Calculated properties

Mo4AuGeC2 [P-6m2] / r²SCAN / atomic volume 13.6 Å^3/atom
Pt₂B [No. 194] / r²SCAN / atomic volume 12.8 Å^3/atom
Au₅Mn₃ [No. 65], pressurized to 6 GPa / r²SCAN / atomic volume 16.2 Å^3/atom
AlCoMg₂ [No. 194] / r²SCAN / atomic volume 16.5 Å^3/atom
Magnéli phase Ti₉O₁₇ / GFN1-xTB (tight binding) / atomic volume 9.4 Å^3/atom; vs observed: volume = 10.53 Å³/atom (diffraction)
SnMnTl₄F₁₂ [No. 166], (0001)-plane biaxial strain: -1% / PBEsol / atomic volume 17.0 Å^3/atom
RhCo₄RuMoTa [No. 38] / MACE-MPA-0 (machine-learned potential) / atomic volume 12.8 Å^3/atom
SnPtU [No. 189] / PBEsol / atomic volume 21.3 Å^3/atom; vs observed: SnPtU (F-43m): volume = 24.14 Å³/atom (diffraction)
GaAl₂Ir₃Sr₃Ba₃ [No. 8], -0.8% [010] uniaxial strain / r²SCAN / atomic volume 35.0 Å^3/atom
Ag3Ni4Si [P4/mmm], at 9 GPa / PBEsol / atomic volume 12.2 Å^3/atom
gamma′-Ni3Al [Pm-3m], -1.6% uniaxial strain along [111] / PET-OMat-S (machine-learned potential) / atomic volume 11.1 Å^3/atom
CrRbTeO₆ [No. 149], pressurized to 10 GPa / PET-OMat-S (machine-learned potential) / atomic volume 13.8 Å^3/atom
ZrSrF₆ [No. 225] / r²SCAN / atomic volume 21.8 Å^3/atom
TaHf₂Cu₆As₆ [No. 162], (112̄0)-plane biaxial strain: +3% / PET-OMAD-S (machine-learned potential) / atomic volume 16.7 Å^3/atom
Al₄MgLa [No. 216] / OFR2 / atomic volume 20.4 Å^3/atom
IrTe₆Br₃ [No. 167], +0.75% [0001] uniaxial strain / rev-vdW-DF2 / atomic volume 31.2 Å^3/atom